First-principles data

VInF3 (Pm-3m, #221)
functional: DFT (r2SCAN)
average volume per atom: 14.6 Å³ per atom

MnNiZn6 (Fm-3m, #225)
functional: MACE-MPA-0 (machine-learned potential)
remark: not the ground state
average volume per atom: 13.6 Å³ per atom

TFE (P21/c, #14), P = 4 GPa
functional: HSE06+D3
average volume per atom: 10.5 Å³ per atom

InGa2TeSe2 (P3m1, #156), P = 0.5 GPa
functional: HSE06+D3
average volume per atom: 27.9 Å³ per atom

WRu5Al4 (P4/mmm, #123), P = 5 GPa
functional: DFT (r2SCAN)
average volume per atom: 13.3 Å³ per atom

Sb4S2TeSeCl4 (Cm, #8)
functional: r2SCAN+D3(BJ)
average volume per atom: 28.7 Å³ per atom

VFe2 (Fd-3m, #227)
functional: DFT (PBEsol)
remark: doubtful
average volume per atom: 11.2 Å³ per atom

RbCuWO4 (I-4, #82), +1.5% biaxial strain parallel to (001)
functional: CHGNet 0.3.0 (machine-learned potential)
average volume per atom: 21.0 Å³ per atom

hafnium(IV) nitride (C2/m, #12)
functional: DFT (r2SCAN)
average volume per atom: 13.0 Å³ per atom
expt.: Hf3N4 (I-43d): volume 10.75 Å³/atom (diffraction)

La6Co2Pd (P-31m, #162), P-31m configuration, 33% heteroatomic pairs
functional: BEEF-vdW
average volume per atom: 32.1 Å³ per atom

MgGeO2 (I4mm, #107)
functional: DFT (LDA)
average volume per atom: 14.3 Å³ per atom

ScTlTe2O8 (P-3m1, #164)
functional: DFT (r2SCAN)
average volume per atom: 18.2 Å³ per atom